First-principles data

Formula	Symmetry	Case	Functional	Result	measured
Cd2ZnTe3	P3m1	Mg substituting for Zn, 1 in 4	PBE	lattice constant a 4.600 Å; lattice constant c 11.28 Å; mean distance from the doped site to its 4 nearest neighbours 2.840 Å; change in volume per atom 1.187 %	-
ScLiTe4	P21/c	-	PBEsol	lattice constant a 6.917 Å; lattice constant b 6.965 Å; lattice constant c 6.955 Å	-
ordered Mg0.4Zn0.6O	C2/m	substitutional N on the O site (site 1 of 3), 1 out of 15	PBE	lattice constant a 9.669 Å; lattice constant b 4.277 Å; lattice constant c 6.854 Å; mean distance from the doped site to its 6 nearest neighbours 2.123 Å; change in volume per atom 0.172 %	-
ordered K0.5Rb0.5H	P4/mmm	-	PBEsol	lattice constant a 3.432 Å; lattice constant c 6.872 Å	-
BaCa3Zn2N4	Amm2	O substituting for N (site 2 of 4), 1 in 12	PBE	lattice constant a 5.337 Å; lattice constant b 5.394 Å; lattice constant c 12.66 Å; mean distance from the doped site to its nearest neighbour 1.866 Å; change in volume per atom 0.007 %	-
NbTa2C3	Immm	substitutional Mn on the Ta site, 25% Mn-doped	PBE	lattice constant a 3.135 Å; lattice constant b 4.445 Å; lattice constant c 9.424 Å; mean distance from the doped site to its 6 nearest neighbours 2.176 Å; change in volume per atom -2.666 %	-
In2RuLi	Fm-3m	substitutional Pb on the In site, 1 out of 16	PBE	lattice constant a 6.540 Å; mean distance from the doped site to its 8 nearest neighbours 2.838 Å; change in volume per atom 0.708 %	-
Bi3Sb3Se4S2	P3m1	-	r²SCAN+D3(BJ)	lattice constant a 4.096 Å; lattice constant c 23.14 Å	-
HfZr3O8	I-42m	-	PBE	lattice constant a 5.115 Å; lattice constant c 10.54 Å	-
Sc2PCl3	P4/mmm	-	PBEsol	lattice constant a 5.156 Å; lattice constant c 4.937 Å	-
Na3SbSeS3	R3m	substitutional Sn on the Sb site, 1 out of 4	r2SCAN	lattice constant a 10.04 Å; lattice constant c 6.538 Å; mean distance from the doped site to its 4 nearest neighbours 2.430 Å; change in volume per atom -0.981 %	-
Ga2PSb	R3m	-	PBE	lattice constant a 4.149 Å; lattice constant c 40.70 Å	-
ordered PbS0.5Se0.5	P4mm	substitutional In on the Pb site (next to 2 S and 4 Se), 1 out of 16	rev-vdW-DF2	lattice constant a 4.276 Å; lattice constant c 6.079 Å; mean distance from the doped site to its 6 nearest neighbours 2.973 Å; change in volume per atom -0.666 %	-
NiCo2V3Si3	P3m1	substitutional Mn on the Ni site, 1 out of 4	PBE	lattice constant a 3.840 Å; lattice constant c 9.578 Å; mean distance from the doped site to its 8 nearest neighbours 2.362 Å; change in volume per atom 0.086 %	-
antiperovskite TlY3C	-	-	PBEsol	lattice constant a 4.862 Å	-
PdFe	P-6m2	-	PBE	lattice constant a 2.724 Å; lattice constant c 4.329 Å; density 9.690 g/cm³; mean distance to the nearest neighbour 2.675 Å; shortest distance between two atoms 2.675 Å	-
MoW2S4Se2	-	2D sheet	r2SCAN	lattice constant a 3.230 Å; lattice constant b 16.76 Å; mean distance to the nearest neighbour 2.431 Å; height between the outermost atoms 3.357 Å; mean distance from S to its 3 nearest neighbours 2.411 Å	-
WSeS	P-6m2	substitutional Te on the S site, 1 out of 8	PBE+D3(BJ)	lattice constant a 3.234 Å; lattice constant c 12.68 Å; mean distance from the doped site to its 3 nearest neighbours 2.711 Å; change in volume per atom 2.953 %	-
ordered Cs0.5Na0.5HO	Pm	-	PBE	lattice constant a 4.674 Å; lattice constant b 4.220 Å; lattice constant c 6.526 Å; density 2.654 g/cm³; mean distance to the nearest neighbour 1.531 Å; mean distance from Cs to its 15 nearest neighbours 3.325 Å	-
fergusonite YNbO4	C2/c	Ti substituting for Nb, 1 in 4	r2SCAN	lattice constant a 7.053 Å; lattice constant b 10.95 Å; lattice constant c 5.069 Å; mean distance from the doped site to its 4 nearest neighbours 1.867 Å; change in volume per atom -0.774 %	-
La2O2Se	P-3m1	-	PBEsol	lattice constant a 4.047 Å; lattice constant c 7.094 Å	a = 4.07, c = 7.124 Å (diffraction)
FeOsSb3As	Pm	substitutional P on the Sb site (next to 2 Fe, 1 Os and 3 Sb), 16.7% P-doped	PBEsol	lattice constant a 5.632 Å; lattice constant b 3.071 Å; lattice constant c 6.340 Å; mean distance from the doped site to its 6 nearest neighbours 2.635 Å; change in volume per atom -4.768 %	-
ordered MgS0.8Se0.2	R3m	-	PBEsol	lattice constant a 4.033 Å; lattice constant c 49.46 Å; density 2.350 g/cm³; mean distance to the nearest neighbour 2.455 Å; shortest distance between two atoms 2.446 Å	-
CsAsF6	R-3	-	r2SCAN	lattice constant a 7.658 Å; lattice constant c 7.877 Å; density 4.007 g/cm³; mean distance to the nearest neighbour 1.916 Å; mean distance from As to its 6 nearest neighbours 1.747 Å	a = 7.723 Å (single crystal, single-crystal X-ray diffraction)
SrLi4S2Br2	P4/mmm	-	PBE	lattice constant a 4.458 Å; lattice constant c 10.82 Å	-
PtTaSe4	P-3m1	substitutional I on the Se site (next to 3 Pt), 1 out of 16	rev-vdW-DF2	lattice constant a 3.620 Å; lattice constant c 11.97 Å; mean distance from the doped site to its 3 nearest neighbours 2.751 Å; change in volume per atom 2.133 %	-
ZrSi2-type HfGe2	-	substitutional Bi on the Ge site (6-fold site), 25% Bi-doped	PBEsol	lattice constant a 3.870 Å; lattice constant b 15.98 Å; lattice constant c 3.865 Å; mean distance from the doped site to its 6 nearest neighbours 2.972 Å; change in volume per atom 14.00 %	-
alpha-Ta	-	substitutional Sc impurity, 1 out of 32	PBEsol	lattice constant a 3.287 Å; mean distance from the doped site to its 8 nearest neighbours 2.901 Å; change in volume per atom 0.481 %	-
Zn3Hg3Se5Te	P3m1	-	r2SCAN	lattice constant a 4.209 Å; lattice constant c 21.12 Å	-
ordered Pt2Ge0.25Si0.75	C2/m	-	r2SCAN	lattice constant a 8.240 Å; lattice constant b 11.18 Å; lattice constant c 4.120 Å	-
Al2Ag3Ni3	Pmm2	substitutional Cd on the Al site (site 1 of 2), 12.5% Cd-doped	PBE	lattice constant a 4.390 Å; lattice constant b 5.531 Å; lattice constant c 4.746 Å; mean distance from the doped site to its 12 nearest neighbours 2.750 Å; change in volume per atom 1.444 %	-
ordered Sn0.2Ge0.8S0.2Te0.8	Cm	substitutional Se on the Te site (site 2 of 4), 1 out of 12	rev-vdW-DF2	lattice constant a 7.229 Å; lattice constant b 4.174 Å; lattice constant c 17.93 Å; mean distance from the doped site to its 6 nearest neighbours 2.936 Å; change in volume per atom -0.979 %	-